First-principles data

Crystal, Space group, Case, Method, Remark, Result, experimental value
Cu2Ta3NbO11, Cc, temperature: 300, r²SCAN+U, -, "maximum directional κL at room temperature from the r2SCAN+U phonon Boltzmann transport equation 1.62 W/(m·K); average lattice thermal conductivity of the isotopically pure crystal at room temperature (BTE, r2SCAN+U) 1.42 W/(m·K); four-phonon contribution to the total scattering rate of heat-carrying phonons at room temperature (BTE, r2SCAN+U) 18.5 %; phonon mean free path at 50% cumulative lattice thermal conductivity at room temperature (BTE, r2SCAN+U) 1.9 nm; BTE-calculated LTC along the a axis at room temperature using r2SCAN+U 1.47 W/(m·K); b-axis lattice thermal conductivity κl at room temperature from Boltzmann transport theory at the r²SCAN+U level 1.24 W/(m·K)", -
monoclinic Cu3PdO3, C2/c, temperature: 300, r²SCAN+U, without scattering by spins, "maximum directional κL at room temperature from the r2SCAN+U phonon Boltzmann transport equation 15.23 W/(m·K); average lattice thermal conductivity of the isotopically pure crystal at room temperature (BTE, r2SCAN+U) 14.29 W/(m·K); BTE-calculated LTC along the a axis at room temperature using r2SCAN+U 15.13 W/(m·K); b-axis lattice thermal conductivity κl at room temperature from Boltzmann transport theory at the r²SCAN+U level 13.80 W/(m·K); r²SCAN+U Boltzmann transport lattice thermal conductivity κ_lat along [001] at room temperature 14.13 W/(m·K)", -
rhombohedral NaLiAg6Ni2Pd2O12, R3, temperature: 300, r²SCAN+U, -, "maximum directional κL at room temperature from the r2SCAN+U phonon Boltzmann transport equation 14.33 W/(m·K); average lattice thermal conductivity of the isotopically pure crystal at room temperature (BTE, r2SCAN+U) 12.21 W/(m·K); four-phonon contribution to the total scattering rate of heat-carrying phonons at room temperature (BTE, r2SCAN+U) 19.3 %; phonon mean free path at 50% cumulative lattice thermal conductivity at room temperature (BTE, r2SCAN+U) 49.8 nm; BTE-calculated LTC along the a axis at room temperature using r2SCAN+U 10.64 W/(m·K); b-axis lattice thermal conductivity κl at room temperature from Boltzmann transport theory at the r²SCAN+U level 10.64 W/(m·K)", -
tetragonal NiPd4O5, P4_2/m, temperature: 300, r²SCAN+U, without scattering by spins, "maximum directional κL at room temperature from the r2SCAN+U phonon Boltzmann transport equation 50.19 W/(m·K); average lattice thermal conductivity of the isotopically pure crystal at room temperature (BTE, r2SCAN+U) 48.24 W/(m·K); BTE-calculated LTC along the a axis at room temperature using r2SCAN+U 41.27 W/(m·K); b-axis lattice thermal conductivity κl at room temperature from Boltzmann transport theory at the r²SCAN+U level 41.27 W/(m·K); r²SCAN+U Boltzmann transport lattice thermal conductivity κ_lat along [001] at room temperature 50.19 W/(m·K)", -
Cu2Ta4O11, C2/c, temperature: 300, r²SCAN+U, -, "maximum directional κL at room temperature from the r2SCAN+U phonon Boltzmann transport equation 2.93 W/(m·K); average lattice thermal conductivity of the isotopically pure crystal at room temperature (BTE, r2SCAN+U) 2.14 W/(m·K); four-phonon contribution to the total scattering rate of heat-carrying phonons at room temperature (BTE, r2SCAN+U) 16.9 %; phonon mean free path at 50% cumulative lattice thermal conductivity at room temperature (BTE, r2SCAN+U) 4.5 nm; BTE-calculated LTC along the a axis at room temperature using r2SCAN+U 1.91 W/(m·K); b-axis lattice thermal conductivity κl at room temperature from Boltzmann transport theory at the r²SCAN+U level 1.64 W/(m·K)", -
Cu2TiO4, I41/amd, temperature: 300, r²SCAN+U, without scattering by spins, "maximum directional κL at room temperature from the r2SCAN+U phonon Boltzmann transport equation 18.05 W/(m·K); average lattice thermal conductivity of the isotopically pure crystal at room temperature (BTE, r2SCAN+U) 13.56 W/(m·K); BTE-calculated LTC along the a axis at room temperature using r2SCAN+U 18.05 W/(m·K); b-axis lattice thermal conductivity κl at room temperature from Boltzmann transport theory at the r²SCAN+U level 18.05 W/(m·K); r²SCAN+U Boltzmann transport lattice thermal conductivity κ_lat along [001] at room temperature 4.21 W/(m·K)", -
CuTa2O6, Pbcn, temperature: 300, r²SCAN+U, without scattering by spins, "maximum directional κL at room temperature from the r2SCAN+U phonon Boltzmann transport equation 5.77 W/(m·K); average lattice thermal conductivity of the isotopically pure crystal at room temperature (BTE, r2SCAN+U) 4.98 W/(m·K); BTE-calculated LTC along the a axis at room temperature using r2SCAN+U 3.47 W/(m·K); b-axis lattice thermal conductivity κl at room temperature from Boltzmann transport theory at the r²SCAN+U level 5.77 W/(m·K); r²SCAN+U Boltzmann transport lattice thermal conductivity κ_lat along [001] at room temperature 5.59 W/(m·K)", -
3R-copper indium oxide, -, temperature: 300, r²SCAN+U, -, "maximum directional κL at room temperature from the r2SCAN+U phonon Boltzmann transport equation 38.21 W/(m·K); average lattice thermal conductivity of the isotopically pure crystal at room temperature (BTE, r2SCAN+U) 31.34 W/(m·K); four-phonon contribution to the total scattering rate of heat-carrying phonons at room temperature (BTE, r2SCAN+U) 11.5 %; phonon mean free path at 50% cumulative lattice thermal conductivity at room temperature (BTE, r2SCAN+U) 171.9 nm; BTE-calculated LTC along the a axis at room temperature using r2SCAN+U 26.80 W/(m·K); b-axis lattice thermal conductivity κl at room temperature from Boltzmann transport theory at the r²SCAN+U level 26.80 W/(m·K)", -
orthorhombic La2Cu2O5, Pnma, temperature: 300, r²SCAN+U, without scattering by spins, "maximum directional κL at room temperature from the r2SCAN+U phonon Boltzmann transport equation 7.22 W/(m·K); average lattice thermal conductivity of the isotopically pure crystal at room temperature (BTE, r2SCAN+U) 6.65 W/(m·K); BTE-calculated LTC along the a axis at room temperature using r2SCAN+U 6.60 W/(m·K); b-axis lattice thermal conductivity κl at room temperature from Boltzmann transport theory at the r²SCAN+U level 7.22 W/(m·K); r²SCAN+U Boltzmann transport lattice thermal conductivity κ_lat along [001] at room temperature 6.05 W/(m·K)", -
monoclinic NaFePdO4, P2/m, temperature: 300, r²SCAN+U, without scattering by spins, "maximum directional κL at room temperature from the r2SCAN+U phonon Boltzmann transport equation 19.92 W/(m·K); average lattice thermal conductivity of the isotopically pure crystal at room temperature (BTE, r2SCAN+U) 11.54 W/(m·K); BTE-calculated LTC along the a axis at room temperature using r2SCAN+U 11.74 W/(m·K); b-axis lattice thermal conductivity κl at room temperature from Boltzmann transport theory at the r²SCAN+U level 19.92 W/(m·K); r²SCAN+U Boltzmann transport lattice thermal conductivity κ_lat along [001] at room temperature 3.34 W/(m·K)", -
cubic V2SiO4, Fd-3m, temperature: 300, r²SCAN+U, without scattering by spins, "maximum directional κL at room temperature from the r2SCAN+U phonon Boltzmann transport equation 42.46 W/(m·K); average lattice thermal conductivity of the isotopically pure crystal at room temperature (BTE, r2SCAN+U) 42.56 W/(m·K); BTE-calculated LTC along the a axis at room temperature using r2SCAN+U 42.46 W/(m·K); b-axis lattice thermal conductivity κl at room temperature from Boltzmann transport theory at the r²SCAN+U level 42.46 W/(m·K); r²SCAN+U Boltzmann transport lattice thermal conductivity κ_lat along [001] at room temperature 42.46 W/(m·K)", -
layered LCO, R-3m, temperature: 300, r²SCAN+U, -, "maximum directional κL at room temperature from the r2SCAN+U phonon Boltzmann transport equation 41.03 W/(m·K); average lattice thermal conductivity of the isotopically pure crystal at room temperature (BTE, r2SCAN+U) 30.54 W/(m·K); four-phonon contribution to the total scattering rate of heat-carrying phonons at room temperature (BTE, r2SCAN+U) 15.8 %; phonon mean free path at 50% cumulative lattice thermal conductivity at room temperature (BTE, r2SCAN+U) 28.7 nm; BTE-calculated LTC along the a axis at room temperature using r2SCAN+U 41.03 W/(m·K); b-axis lattice thermal conductivity κl at room temperature from Boltzmann transport theory at the r²SCAN+U level 41.03 W/(m·K)", "thermal conductivity = 4 W/(m K) (polycrystal, 280 K, steady-state)"
tetragonal Mg3VO4, I4/mmm, temperature: 300, r²SCAN+U, without scattering by spins, "maximum directional κL at room temperature from the r2SCAN+U phonon Boltzmann transport equation 41.66 W/(m·K); average lattice thermal conductivity of the isotopically pure crystal at room temperature (BTE, r2SCAN+U) 42.24 W/(m·K); BTE-calculated LTC along the a axis at room temperature using r2SCAN+U 41.66 W/(m·K); b-axis lattice thermal conductivity κl at room temperature from Boltzmann transport theory at the r²SCAN+U level 41.66 W/(m·K); r²SCAN+U Boltzmann transport lattice thermal conductivity κ_lat along [001] at room temperature 37.69 W/(m·K)", -
delafossite cuprous chromite, -, temperature: 300, r²SCAN+U, without scattering by spins, "maximum directional κL at room temperature from the r2SCAN+U phonon Boltzmann transport equation 73.35 W/(m·K); average lattice thermal conductivity of the isotopically pure crystal at room temperature (BTE, r2SCAN+U) 68.13 W/(m·K); BTE-calculated LTC along the a axis at room temperature using r2SCAN+U 62.26 W/(m·K); b-axis lattice thermal conductivity κl at room temperature from Boltzmann transport theory at the r²SCAN+U level 62.26 W/(m·K); r²SCAN+U Boltzmann transport lattice thermal conductivity κ_lat along [001] at room temperature 73.35 W/(m·K)", "thermal conductivity = 5.5 W/(m K) (polycrystal, 300 K)"
monoclinic Mo2O4(P2O7), Pc, temperature: 300, r²SCAN+U, -, "maximum directional κL at room temperature from the r2SCAN+U phonon Boltzmann transport equation 2.76 W/(m·K); average lattice thermal conductivity of the isotopically pure crystal at room temperature (BTE, r2SCAN+U) 2.04 W/(m·K); four-phonon contribution to the total scattering rate of heat-carrying phonons at room temperature (BTE, r2SCAN+U) 29.1 %; phonon mean free path at 50% cumulative lattice thermal conductivity at room temperature (BTE, r2SCAN+U) 5.8 nm; BTE-calculated LTC along the a axis at room temperature using r2SCAN+U 2.75 W/(m·K); b-axis lattice thermal conductivity κl at room temperature from Boltzmann transport theory at the r²SCAN+U level 1.79 W/(m·K)", -
ilmenite-type NiMnO3, R-3, temperature: 300, r²SCAN+U, without scattering by spins, "maximum directional κL at room temperature from the r2SCAN+U phonon Boltzmann transport equation 25.88 W/(m·K); average lattice thermal conductivity of the isotopically pure crystal at room temperature (BTE, r2SCAN+U) 25.38 W/(m·K); BTE-calculated LTC along the a axis at room temperature using r2SCAN+U 25.88 W/(m·K); b-axis lattice thermal conductivity κl at room temperature from Boltzmann transport theory at the r²SCAN+U level 25.88 W/(m·K); r²SCAN+U Boltzmann transport lattice thermal conductivity κ_lat along [001] at room temperature 23.06 W/(m·K)", -
orthorhombic MgMnF4, Cmmm, temperature: 300, r²SCAN+U, without scattering by spins, "maximum directional κL at room temperature from the r2SCAN+U phonon Boltzmann transport equation 13.25 W/(m·K); average lattice thermal conductivity of the isotopically pure crystal at room temperature (BTE, r2SCAN+U) 10.14 W/(m·K); BTE-calculated LTC along the a axis at room temperature using r2SCAN+U 7.62 W/(m·K); b-axis lattice thermal conductivity κl at room temperature from Boltzmann transport theory at the r²SCAN+U level 9.47 W/(m·K); r²SCAN+U Boltzmann transport lattice thermal conductivity κ_lat along [001] at room temperature 13.25 W/(m·K)", -
trigonal MnTi3Cl8, P-3m1, temperature: 300, r²SCAN+U+rVV10, without scattering by spins, "maximum directional κL at room temperature from the r2SCAN+U phonon Boltzmann transport equation 8.74 W/(m·K); average lattice thermal conductivity of the isotopically pure crystal at room temperature (BTE, r2SCAN+U) 6.24 W/(m·K); BTE-calculated LTC along the a axis at room temperature using r2SCAN+U 8.74 W/(m·K); b-axis lattice thermal conductivity κl at room temperature from Boltzmann transport theory at the r²SCAN+U level 8.74 W/(m·K); r²SCAN+U Boltzmann transport lattice thermal conductivity κ_lat along [001] at room temperature 0.93 W/(m·K)", -
paramelaconite (Cu4O3), -, temperature: 300, r²SCAN+U, without scattering by spins, "maximum directional κL at room temperature from the r2SCAN+U phonon Boltzmann transport equation 15.67 W/(m·K); average lattice thermal conductivity of the isotopically pure crystal at room temperature (BTE, r2SCAN+U) 14.16 W/(m·K); BTE-calculated LTC along the a axis at room temperature using r2SCAN+U 15.67 W/(m·K); b-axis lattice thermal conductivity κl at room temperature from Boltzmann transport theory at the r²SCAN+U level 15.67 W/(m·K); r²SCAN+U Boltzmann transport lattice thermal conductivity κ_lat along [001] at room temperature 9.88 W/(m·K)", -
koechlinite (Bi2MoO6), -, temperature: 300, r²SCAN+U, -, "maximum directional κL at room temperature from the r2SCAN+U phonon Boltzmann transport equation 1.97 W/(m·K); average lattice thermal conductivity of the isotopically pure crystal at room temperature (BTE, r2SCAN+U) 1.65 W/(m·K); four-phonon contribution to the total scattering rate of heat-carrying phonons at room temperature (BTE, r2SCAN+U) 12.7 %; phonon mean free path at 50% cumulative lattice thermal conductivity at room temperature (BTE, r2SCAN+U) 4.4 nm; BTE-calculated LTC along the a axis at room temperature using r2SCAN+U 1.78 W/(m·K); b-axis lattice thermal conductivity κl at room temperature from Boltzmann transport theory at the r²SCAN+U level 1.17 W/(m·K)", -
rhombohedral Cu4Mg3MoO8, R-3m, "temperature: 300, grain: 50", r²SCAN+U, -, "maximum directional κL at room temperature from the r2SCAN+U phonon Boltzmann transport equation 3.67 W/(m·K); average lattice thermal conductivity of the isotopically pure crystal at room temperature (BTE, r2SCAN+U) 3.23 W/(m·K); four-phonon contribution to the total scattering rate of heat-carrying phonons at room temperature (BTE, r2SCAN+U) 20.7 %; phonon mean free path at 50% cumulative lattice thermal conductivity at room temperature (BTE, r2SCAN+U) 5.0 nm; BTE-calculated LTC along the a axis at room temperature using r2SCAN+U 2.93 W/(m·K); b-axis lattice thermal conductivity κl at room temperature from Boltzmann transport theory at the r²SCAN+U level 2.93 W/(m·K)", -
triclinic Cs3NiO3, P-1, temperature: 300, r²SCAN+U, without scattering by spins, "maximum directional κL at room temperature from the r2SCAN+U phonon Boltzmann transport equation 0.61 W/(m·K); average lattice thermal conductivity of the isotopically pure crystal at room temperature (BTE, r2SCAN+U) 0.52 W/(m·K); BTE-calculated LTC along the a axis at room temperature using r2SCAN+U 0.48 W/(m·K); b-axis lattice thermal conductivity κl at room temperature from Boltzmann transport theory at the r²SCAN+U level 0.60 W/(m·K); r²SCAN+U Boltzmann transport lattice thermal conductivity κ_lat along [001] at room temperature 0.53 W/(m·K)", -
Cs2Mo4O13, R3, temperature: 300, r²SCAN+U, -, "maximum directional κL at room temperature from the r2SCAN+U phonon Boltzmann transport equation 1.78 W/(m·K); average lattice thermal conductivity of the isotopically pure crystal at room temperature (BTE, r2SCAN+U) 1.37 W/(m·K); four-phonon contribution to the total scattering rate of heat-carrying phonons at room temperature (BTE, r2SCAN+U) 12.0 %; phonon mean free path at 50% cumulative lattice thermal conductivity at room temperature (BTE, r2SCAN+U) 12.1 nm; BTE-calculated LTC along the a axis at room temperature using r2SCAN+U 1.78 W/(m·K); b-axis lattice thermal conductivity κl at room temperature from Boltzmann transport theory at the r²SCAN+U level 1.78 W/(m·K)", -
rhombohedral Cu3GeTa3O11, R-3c, temperature: 300, r²SCAN+U, -, "maximum directional κL at room temperature from the r2SCAN+U phonon Boltzmann transport equation 2.87 W/(m·K); average lattice thermal conductivity of the isotopically pure crystal at room temperature (BTE, r2SCAN+U) 2.64 W/(m·K); four-phonon contribution to the total scattering rate of heat-carrying phonons at room temperature (BTE, r2SCAN+U) 21.2 %; phonon mean free path at 50% cumulative lattice thermal conductivity at room temperature (BTE, r2SCAN+U) 10.9 nm; BTE-calculated LTC along the a axis at room temperature using r2SCAN+U 2.51 W/(m·K); b-axis lattice thermal conductivity κl at room temperature from Boltzmann transport theory at the r²SCAN+U level 2.51 W/(m·K)", -
monoclinic cesium trivanadate, P2_1/m, temperature: 300, r²SCAN+U, -, "maximum directional κL at room temperature from the r2SCAN+U phonon Boltzmann transport equation 2.10 W/(m·K); average lattice thermal conductivity of the isotopically pure crystal at room temperature (BTE, r2SCAN+U) 1.62 W/(m·K); four-phonon contribution to the total scattering rate of heat-carrying phonons at room temperature (BTE, r2SCAN+U) 8.6 %; phonon mean free path at 50% cumulative lattice thermal conductivity at room temperature (BTE, r2SCAN+U) 6.8 nm; BTE-calculated LTC along the a axis at room temperature using r2SCAN+U 2.09 W/(m·K); b-axis lattice thermal conductivity κl at room temperature from Boltzmann transport theory at the r²SCAN+U level 1.93 W/(m·K)", -
spinel magnesium cobaltite, -, temperature: 300, r²SCAN+U+rVV10, -, "maximum directional κL at room temperature from the r2SCAN+U phonon Boltzmann transport equation 70.02 W/(m·K); average lattice thermal conductivity of the isotopically pure crystal at room temperature (BTE, r2SCAN+U) 70.93 W/(m·K); four-phonon contribution to the total scattering rate of heat-carrying phonons at room temperature (BTE, r2SCAN+U) 2.0 %; phonon mean free path at 50% cumulative lattice thermal conductivity at room temperature (BTE, r2SCAN+U) 232.6 nm; BTE-calculated LTC along the a axis at room temperature using r2SCAN+U 70.02 W/(m·K); b-axis lattice thermal conductivity κl at room temperature from Boltzmann transport theory at the r²SCAN+U level 70.02 W/(m·K)", -
Nd2Ti2O7, P21, temperature: 300, r²SCAN+U, -, "maximum directional κL at room temperature from the r2SCAN+U phonon Boltzmann transport equation 3.65 W/(m·K); average lattice thermal conductivity of the isotopically pure crystal at room temperature (BTE, r2SCAN+U) 2.97 W/(m·K); four-phonon contribution to the total scattering rate of heat-carrying phonons at room temperature (BTE, r2SCAN+U) 5.8 %; phonon mean free path at 50% cumulative lattice thermal conductivity at room temperature (BTE, r2SCAN+U) 42.3 nm; BTE-calculated LTC along the a axis at room temperature using r2SCAN+U 3.65 W/(m·K); b-axis lattice thermal conductivity κl at room temperature from Boltzmann transport theory at the r²SCAN+U level 3.21 W/(m·K)", -
WO3, P21/c, temperature: 300, r²SCAN+U, -, "maximum directional κL at room temperature from the r2SCAN+U phonon Boltzmann transport equation 11.06 W/(m·K); average lattice thermal conductivity of the isotopically pure crystal at room temperature (BTE, r2SCAN+U) 8.59 W/(m·K); four-phonon contribution to the total scattering rate of heat-carrying phonons at room temperature (BTE, r2SCAN+U) 6.1 %; phonon mean free path at 50% cumulative lattice thermal conductivity at room temperature (BTE, r2SCAN+U) 17.4 nm; BTE-calculated LTC along the a axis at room temperature using r2SCAN+U 11.06 W/(m·K); b-axis lattice thermal conductivity κl at room temperature from Boltzmann transport theory at the r²SCAN+U level 8.65 W/(m·K)", -
Ta2VO6, Pbcn, temperature: 300, r²SCAN+U, without scattering by spins, "maximum directional κL at room temperature from the r2SCAN+U phonon Boltzmann transport equation 9.95 W/(m·K); average lattice thermal conductivity of the isotopically pure crystal at room temperature (BTE, r2SCAN+U) 7.71 W/(m·K); BTE-calculated LTC along the a axis at room temperature using r2SCAN+U 5.88 W/(m·K); b-axis lattice thermal conductivity κl at room temperature from Boltzmann transport theory at the r²SCAN+U level 7.25 W/(m·K); r²SCAN+U Boltzmann transport lattice thermal conductivity κ_lat along [001] at room temperature 9.95 W/(m·K)", -
rhombohedral FeCrO3, R3c, temperature: 300, r²SCAN+U, without scattering by spins, "maximum directional κL at room temperature from the r2SCAN+U phonon Boltzmann transport equation 23.49 W/(m·K); average lattice thermal conductivity of the isotopically pure crystal at room temperature (BTE, r2SCAN+U) 22.11 W/(m·K); BTE-calculated LTC along the a axis at room temperature using r2SCAN+U 21.25 W/(m·K); b-axis lattice thermal conductivity κl at room temperature from Boltzmann transport theory at the r²SCAN+U level 21.25 W/(m·K); r²SCAN+U Boltzmann transport lattice thermal conductivity κ_lat along [001] at room temperature 23.49 W/(m·K)", -
rhombohedral MgVO2, R-3m, temperature: 300, r²SCAN+U, without scattering by spins, "maximum directional κL at room temperature from the r2SCAN+U phonon Boltzmann transport equation 40.45 W/(m·K); average lattice thermal conductivity of the isotopically pure crystal at room temperature (BTE, r2SCAN+U) 39.12 W/(m·K); BTE-calculated LTC along the a axis at room temperature using r2SCAN+U 40.45 W/(m·K); b-axis lattice thermal conductivity κl at room temperature from Boltzmann transport theory at the r²SCAN+U level 40.45 W/(m·K); r²SCAN+U Boltzmann transport lattice thermal conductivity κ_lat along [001] at room temperature 30.71 W/(m·K)", -
Cu3In2AlO6, P63/mcm, "temperature: 300, grain: 50", r²SCAN+U, -, "maximum directional κL at room temperature from the r2SCAN+U phonon Boltzmann transport equation 20.01 W/(m·K); average lattice thermal conductivity of the isotopically pure crystal at room temperature (BTE, r2SCAN+U) 18.49 W/(m·K); four-phonon contribution to the total scattering rate of heat-carrying phonons at room temperature (BTE, r2SCAN+U) 16.1 %; phonon mean free path at 50% cumulative lattice thermal conductivity at room temperature (BTE, r2SCAN+U) 120.4 nm; BTE-calculated LTC along the a axis at room temperature using r2SCAN+U 17.38 W/(m·K); b-axis lattice thermal conductivity κl at room temperature from Boltzmann transport theory at the r²SCAN+U level 17.38 W/(m·K)", -